formula  space group  case  functional  remark  result  observed
ZrVN2  P-3m1, trigonal  (0001) biaxial strain, ε = -1.5%  SevenNet-l3i5 (machine-learned potential)  without LO-TO splitting  highest optical phonon frequency at Γ 571 cm⁻¹  -
Al4Zr2C5  R-3m, rhombohedral  (0001) biaxial strain, ε = +1.5%  DFT (PBEsol)  -  atomic volume 12 Å^3/atom  unstrained Al4Zr2C5 (R3m): volume = 11.86 Å³/atom (diffraction)
h-boron nitride  -  -  GW (G₀W₀@PBE)  -  calculated electronic band gap 5.1 eV  band gap = 6.1 eV (h-BN)
lithium selenoindate  I4/mcm, tetragonal  -  DFT (PBEsol)  -  hole effective mass (harmonic mean over directions) 0.544 mₑ  -